We ran RPBE on Sc3AlN4 [Pm-3m] and found that its calculated band gap is 0.50 eV.
When the (100) surface of MoRuAl4 [Cmmm] (6.8 Å film) is calculated with r2SCAN+rVV10, the calculated band gap is 0.00 eV.
We ran DFT-LDA on AuRbO (110) [No. 139] (7.0 Å thick) and found that its calculated band gap is 1.67 eV.
Experiment gives PtS2 (P-3m1) an optical gap of 1.6 eV (nanostructure, 1 layer). When a freestanding sheet of PtS2 [No. 164] (2 ML) is calculated with DFT (PBE), the calculated band gap is 0.76 eV.
When ordered Sn0.5Ge0.5O2 (100) [No. 65] (12.9 Å thick) is calculated with HSE06@PBE, the calculated band gap is 2.34 eV.
When a (001) film of ZnWO4 (about 7 Å thick, with Se for the outermost O) is calculated with DFT (PBE), the calculated band gap is 0.34 eV.
We ran rSCAN on FeLiP (100) [No. 129] (9.1 Å thick) (remark: doubtful) and found that its calculated band gap is 0.00 eV.
In experiments on InP0.6As0.4 (alloy, F-43m), the band gap is 0.93 eV (film, 4 K, photoluminescence). When ordered InP0.6As0.4 [No. 160] is calculated with DFT (PBEsol) (remark: doubtful: the gap is so narrow that the bands may be crossed or inverted), the calculated band gap is 0.08 eV.
When ordered Al0.5Ga0.5As [No. 8] is calculated with revPBE+D3(BJ), the calculated band gap is 1.12 eV.
Experiment gives CdGeAs2 (I-42d) a band gap of 0.57 eV. When chalcopyrite CdGeAs2 [No. 122] is calculated with r2SCAN meta-GGA (remark: doubtful: the gap is so narrow that the bands may be crossed or inverted), the calculated band gap is 0.10 eV.
When HfSSe [No. 156] is calculated with PBE+D3(BJ), the calculated band gap is 0.54 eV.
We ran r2SCAN meta-GGA on LaSH [P4/nmm] and found that its calculated band gap is 0.39 eV.
When Mg2SiGeO6 [No. 1] is calculated with DFT (PBEsol) (remark: doubtful), the calculated band gap is 0.46 eV.
When Cs2SiF6 (110) [No. 225] (6.3 Å thick) is calculated with r2SCAN meta-GGA, the calculated band gap is 7.40 eV.
When Ni3Ru [No. 59] is calculated with DFT (PBEsol), the calculated band gap is 0.00 eV.
Experiment gives bulk NaNO2 (Imm2) an optical gap of 3.14 eV (293 K). When the (010) surface of NaNO2 [Imm2] (13.7 Å film) is calculated with HSE06@PBE, the calculated band gap is 3.87 eV.
In the lab, In3PAs2 (alloy, F-43m) shows a band gap of 0.7 eV (0 K, transmission edge and photoluminescence). We ran DFT-LDA on In3PAs2 [No. 44] and found that its calculated band gap is 0.00 eV.
When Bi2Sb2S3Te3 [Cm] is calculated with PBE+D3(BJ), the calculated band gap is 0.44 eV.
When CdSnO3 (R-3) is measured, the band gap is 3.07 eV (ilmenite). We ran DFT-LDA on ilmenite CdSnO3 [R-3] and found that its calculated band gap is 1.18 eV.
In experiments on TiSi (Pnma), the band gap is 0 eV (metallic, no gap). We ran optB88-vdW on FeB-type TiSi and found that its calculated band gap is 0.00 eV.
We ran HSE06 hybrid DFT on ThSiO4 [I41/amd] and found that its calculated band gap is 6.99 eV.
In experiments on bulk TaBiO4 (P-1), the band gap is 3.06 eV (powder, UV-vis diffuse reflectance). When TaBiO4 (110) [No. 141] (10.6 Å thick) is calculated with HSE06@PBE, the calculated band gap is 4.39 eV.
We ran PW91 on RuHfSr2O6 [No. 87] and found that its calculated band gap is 0.00 eV.
When MoS3 [No. 130] is calculated with HSE06@PBE, the calculated band gap is 1.60 eV.
In the lab, Ta2MgO6 (P42/mnm) shows an optical gap of 4.28 eV (at an unstated temperature, from the absorption edge in transmission, on a single crystal). We ran PBE0@PBE on trirutile-type Ta2MgO6 and found that its calculated band gap is 5.49 eV.
When the (11-20) surface of PbSnSeTe [R3m] (8.8 Å film) is calculated with SCAN, the calculated band gap is 0.91 eV.
Experiment gives WSSe (P3m1) an optical gap of 1.89 eV (film, 1 layer, 4 K, reflectance contrast and photoluminescence). When a freestanding sheet of WSSe [No. 164] (4 ML) is calculated with PW91, the calculated band gap is 0.85 eV.
We ran DFT-LDA on a freestanding sheet of PbSiAs2 [No. 160] (1 layer thick) and found that its calculated band gap is 0.20 eV.
Experiment gives bulk AlV2C (MAX phase, P63/mmc) a band gap of 0 eV (a metal, no gap). We ran SCAN on AlV2C MAX phase (11-20) (5.8 Å thick) and found that its calculated band gap is 0.00 eV.
We ran HSE06@PBE on Al2InN3 [No. 146] and found that its calculated band gap is 2.98 eV.
In experiments on Ga0.75Al0.25N (alloy), the optical gap is 4.2 eV (film, nanostructure, 10 K, approximate absorption edge, waveguide layer in GaN quantum dot heterostructure, photoluminescence excitation). When ordered Ga0.75Al0.25N (11-20) [No. 156] (6.3 Å thick) is calculated with HSE06@PBE, the calculated band gap is 3.31 eV.
We ran DFT (PBEsol) on AuGaO3 [Cc] and found that its calculated band gap is 1.28 eV.